Computed values

TaV₂MoSe₆ [R3], +2.25% biaxial strain in the (0001) plane by PBE (remark: doubtful) → volume 20.8 Å³/atom
WMoN₂ [P3m1], +1.5% shear strain between [1-100] and [11-20] by PET-OMAD-S (machine-learned potential) → energy relative to the unstrained cell 1.069 meV/atom, shear stress 2.345 GPa
MnCo₇ [P4/mmm] by r2SCAN → magnetic moment 1.92 μB/atom
KCd₄P₃ [R3̄m], -1.5% biaxial strain in the (0001) plane by PBEsol → strain normal to the (0001) plane 1.147 %
W₃Mo₅N₈ [P3̄m1], -1% uniaxial strain along [1-100] by PBEsol → theoretical band gap 0.00 eV
Ti3PtSi4 [Pm], -4.5% uniaxial strain along [001] by SCAN → density of states within about 0.2 eV of the Fermi level 0.575 states/eV per atom
IrCu₅ [R3̄m], at 3 GPa by PBE → density of states within about 0.2 eV of the Fermi level 0.577 states/eV per atom
BaHfO₂S [P4/mmm] by PBE → theoretical smallest direct gap 2.395 eV
In3AlN4 [Pm], +2% uniaxial strain along [100], other dimensions held by LDA (remark: doubtful: the gap is so narrow that the bands may be inverted) → electron effective mass 0.06 m_e
Ti3NbN4 [P4/mmm] by r2SCAN+rVV10 → density of states within about 0.2 eV of the Fermi level 0.414 states/eV per atom
anatase HfO₂ [I4₁/amd], at 9 GPa by HSE06@PBE → theoretical smallest direct gap 6.602 eV [measured: HfO2 (monoclinic, P21/c) at ambient pressure: smallest direct gap 5.61 eV (powder, 300 K, diffuse reflectance)]
WMoS₂Se₂ [P3m1], +1% biaxial strain in the (0001) plane by GFN1-xTB (tight binding) → energy relative to the unstrained cell 2.163 meV/atom, mean in-plane stress, positive in tension 1.860 GPa
TaNbS₈ [P422] by PET-MAD-S 1.6 (machine-learned potential) → lowest optical phonon at the zone centre (negative if imaginary) 80.39 cm⁻¹
Zr₅Sn₃ [P6₃/mcm] by PBEsol → volume 22.0 Å³/atom
ZrNbCu₂ [Amm2] by PBEsol → density of states within about 0.2 eV of the Fermi level 0.918 states/eV per atom, mean Fermi velocity 1.996 10⁵ m/s
SnCdTe₂, 2D slab by r2SCAN (remark: doubtful) → electron affinity 3.98 eV
Nb₂S₅ [I4/mmm], at 4 GPa by PET-OMat-S (machine-learned potential) → volume 31.8 Å³/atom
Ni₇AuIn₄ [P2/m] by PBEsol → volume 13.9 Å³/atom
HfSnSe₄ [P3̄m1] by optB88-vdW → volume 26.5 Å³/atom
In₄GaAs₅ [Imm2] by r2SCAN (remark: doubtful: the gap is so narrow that the bands may be crossed or inverted) → theoretical band gap 0.14 eV [measured: In0.8Ga0.2As (alloy, zinc blende, F-43m): band gap 0.55 eV (film, 77 K, photoluminescence)]
Hf₂TiCrN₄ [P2/m] by PBEsol (remark: doubtful: it includes the strain energy of another functional's geometry) → formation energy -1.56 eV/atom
O3-NaRhO₂, -3% biaxial strain in the (0001) plane by PBEsol (remark: without LO-TO splitting) → highest zone-center phonon 537 cm-1
CuScF₂Br₂ [P4mm] by PBE+D3(BJ) → density 4.583 g/cm³, mean distance to the nearest neighbour 2.294 Å, lattice constant a 3.644 Å, lattice constant c 8.358 Å, mean distance from the Br site to its first shell of neighbours 2.597 Å
SnSi₃O₈ [P1] by rigid-ion Morse (force field) (remark: doubtful: it relaxed to a cell whose proportions differ from the given one's by over 8%) → bulk modulus 43 GPa